First-principles data

Compound & Space group & Case & Theory & Result & lab value \\
\hline
In2PSb & No. 156 & Zn on the In site (next to 1 P and 3 Sb), substitution level 1/18 & DFT (PBEsol) & lattice constant a 4.327 angstrom; c lattice constant 7.233 angstrom; mean dopant-site bond length (CN = 4) 2.528 angstrom; volume change per atom -1.646 % & - \\
TiSnS4 & No. 164 & As on the S site (next to 3 Ti), 6.25% As doping & PBE+D3(BJ) & lattice constant a 3.543 angstrom; c lattice constant 11.09 angstrom; mean dopant-site bond length (CN = 3) 2.591 angstrom; volume change per atom -1.378 % & - \\
ScInN2 & No. 12 & - & DFT (PBE) & lattice constant a 10.82 angstrom; b 3.270 angstrom; c lattice constant 5.639 angstrom; mass density 6.332 g/cc; average nearest-neighbor distance 2.280 angstrom; conventional unit-cell parameter β 99.25 degrees & - \\
γ-Ge3N4 & Fd-3m & Zr substituting for Ge (6-fold site), 1 in 12 & DFT (PBEsol) & lattice constant a 8.332 angstrom; mean dopant-site bond length (CN = 6) 2.131 angstrom; volume change per atom 3.083 % & - \\
ScNiSi & Pnma & - & DFT (PBE) & lattice constant a 6.433 angstrom; b 4.014 angstrom; c lattice constant 6.960 angstrom; mass density 4.868 g/cc; average nearest-neighbor distance 2.482 angstrom; shortest interatomic distance d_min 2.341 angstrom & a = 6.38, b = 4.02, c = 6.93 Å (diffraction, on the paper's own axes) \\
SbOBr & No. 129 & - & PBE+D3(BJ) & lattice constant a 3.809 angstrom; c lattice constant 8.199 angstrom; mass density 6.076 g/cc; average nearest-neighbor distance 2.545 angstrom; mean Sb–neighbor distance (4 nearest neighbors) 2.264 angstrom & - \\
Ti3SeS2 & No. 8 & - & DFT (PBEsol) & lattice constant a 8.625 angstrom; b 3.270 angstrom; c lattice constant 6.526 angstrom & - \\
Pt5S3Se7 & No. 156 & Br on the Se site (site 5 of 7), 14.3% Br doping & rev-vdW-DF2 & lattice constant a 3.718 angstrom; c lattice constant 25.27 angstrom; mean dopant-site bond length (CN = 3) 2.749 angstrom; volume change per atom 1.663 % & - \\
tetragonal GeS2 & No. 122 & - & DFT (PBEsol) & lattice constant a 5.569 angstrom; c lattice constant 9.038 angstrom; mass density 3.240 g/cc; average nearest-neighbor distance 2.236 angstrom; shortest interatomic distance d_min 2.236 angstrom & a = 5.48, c = 9.143 Å (diffraction); GeS2 (phase not stated): density 3.01 g/cm³ \\
Ge2Si3 & C2/m & - & DFT (PBE) & lattice constant a 13.09 angstrom; b 3.947 angstrom; c lattice constant 9.668 angstrom; mass density 3.506 g/cc; average nearest-neighbor distance 2.396 angstrom; conventional unit-cell parameter β 119.5 degrees & - \\
Tm2CdS4 thiospinel & - & - & DFT-LDA & lattice constant a 10.92 angstrom; mass density 5.896 g/cc; average nearest-neighbor distance 2.545 angstrom; mean Cd–neighbor distance (4 nearest neighbors) 2.501 angstrom & a = 11.1 Å (spinel), density 5.64 g/cm³ (spinel, X-ray density) \\
Al3P2As & No. 119 & Ge on the Al site (next to 4 P), substitution level 1/15 & DFT-LDA & lattice constant a 3.885 angstrom; c lattice constant 16.53 angstrom; mean dopant-site bond length (CN = 4) 2.380 angstrom; volume change per atom -0.146 % & - \\
Mg3Zn2CdTe6 & No. 157 & - & r2SCAN meta-GGA & lattice constant a 7.774 angstrom; c lattice constant 7.376 angstrom; mass density 4.652 g/cc; average nearest-neighbor distance 2.714 angstrom; shortest interatomic distance d_min 2.658 angstrom & - \\
NaInO2 & No. 166 & - & DFT (PBEsol) & lattice constant a 3.245 angstrom; c lattice constant 16.39 angstrom & a = 3.235 Å (rhombohedral delafossite, hexagonal setting) \\
PrSbTe & No. 129 & - & DFT (PBE) & lattice constant a 4.372 angstrom; c lattice constant 9.442 angstrom; mass density 7.183 g/cc; average nearest-neighbor distance 3.171 angstrom; shortest interatomic distance d_min 3.091 angstrom & - \\
HfNbO4 & No. 115 & Sb on the Nb site, substitution level 1/4 & DFT (PBEsol) & lattice constant a 3.587 angstrom; c lattice constant 5.115 angstrom; mean dopant-site bond length (CN = 8) 2.356 angstrom; volume change per atom 4.112 % & - \\